## monoclinic ordered GaP₀.₄As₀.₆ (space group Cm)
HSE06@PBE results
calculated E_gap: 1.81 eV
expt.: GaP0.4As0.6 (alloy, F-43m): band gap 1.91 eV (300 K)